Calculated properties

In experiments on CaSO4 (Cmcm), the shear modulus is 29.3 GPa (295 K, Voigt-Reuss-Hill average of measured elastic constants). In experiments on CaSO4 (anhydrite, Cmcm), the Young's modulus is 79 GPa, the Poisson's ratio is 0.28 (isotropic polycrystalline average), the density is 2.98 g/cm³ (from specific gravity) and the bulk modulus is 54 GPa. Within r²SCAN, CaSO4 in Pmn21, #31 is found to have a G-modulus of 28.0 GPa, an elastic modulus (E) of 72.9 GPa, a Poisson's coefficient ν of 0.30, a density ρ of 2.95 g/cm³, an incompressibility K of 59.1 GPa and an elastic anisotropy (universal index) of 0.65.

Within r²SCAN, NdSO5H in P21/c, #14 is found to have a conduction-band effective mass of 2.40 m_e.

ScFrF4 in Cmcm, #63 was studied in r²SCAN, where its electron effective mass along [001] equals 1.3 m_e and its electron effective mass along a equals 1.3 m_e.

ZnNi2Sr in R3m, #160 was studied in r²SCAN, where its reflectance (λ = 450 nm) equals 56 %, its reflectance (λ = 550 nm) equals 49 %, its reflectance (λ = 633 nm) equals 49 % and its reflectance (λ = 650 nm) equals 50 %.

ZnAgCa in Pnma, #62 was studied in r²SCAN, where its V/N equals 21.8 Å³/atom.

FeMnScC2 in I-4m2, #119 was studied in r²SCAN, where its average spin moment per Mn atom including induced moments equals 1.86 μB and its average spin moment per Fe atom including induced moments equals 0.81 μB.

ScBaHO2 in P3221, #154 was studied in r²SCAN, where its nearest-neighbour Sc–O distance equals 2.00 Å, its nearest-neighbour Sc–H distance equals 2.22 Å and its nearest-neighbour Ba–O distance equals 2.78 Å.

Within r²SCAN, V5Ge3 in I4/mcm is found to have a magnetization M of 0.00 μ_B/atom.